DFT results

PBE predicts that TaP (Fm-3m) has a density of states within about 0.2 eV of the Fermi level of 0.689 states/eV per atom.
HSE06@PBE predicts that Li$_4$NH (I4$_1$/a) has a theoretical band gap of 3.10 eV.
r2SCAN gives La$_2$Y$_2$Al$_2$O$_9$ (P3m1) a volume of 13.0 Å³/atom.
GW (G₀W₀@PBEsol) gives Hf$_2$SnGeO$_8$ (P2/m) a theoretical smallest direct gap of 3.708 eV.
PBEsol gives TaNb4C5 (C2/m) (-3% uniaxial strain along [010]) a volume of 10.8 Å³/atom.
PBE gives Ca$_5$CdO$_6$ (Cm) (remark: doubtful: it includes the strain energy of another functional's geometry) a formation energy of -2.56 eV/atom.
HSEsol predicts that TiV$_3$O$_6$ (R3) (+1% biaxial strain in the (0001) plane) has a theoretical band gap of 0.00 eV.
PET-OMat-S (machine-learned potential) gives YSc$_2$N$_3$ (C2/m) (+1% biaxial strain in the (100) plane) a volume of 12.8 Å³/atom.
MACE-MPA-0 (machine-learned potential) predicts that Mg$_2$CoZnO$_4$ (P4mm) (remark: not the ground state) has a volume of 10.0 Å³/atom.
GFN1-xTB (tight binding) gives Ga$_3$P$_2$As (Cc) a volume of 22.9 Å³/atom.
r2SCAN gives a sheet of AsSbSeTe2 an electron affinity of 4.18 eV.
PET-MAD-S 1.6+D3(BJ) (machine-learned potential) predicts that 21R-SiC (R3m) has a volume of 10.2 Å³/atom. When SiC (P3m1) is measured, the volume is 10.33 Å³/atom (diffraction).
PBE predicts that La$_2$Co$_2$AlAs (P4mm) (+0.5% biaxial strain in the (001) plane) has a strain normal to the (001) plane of -0.556 %.
MACE-MPA-0 (machine-learned potential) predicts that Cu$_2$AgSn (Fm-3m) (+1.5% shear strain between [110] and [001]) has an energy relative to the unstrained cell of 0.537 meV/atom and a shear stress of 0.713 GPa.
PBEsol predicts that Os$_4$AlGaO$_8$ (F-43m) has a formation energy of -0.71 eV/atom.
HSE06 predicts that LaYO$_3$ (P3m1) (+1.5% uniaxial strain along [0001], other dimensions held) has a theoretical smallest direct gap of 5.973 eV.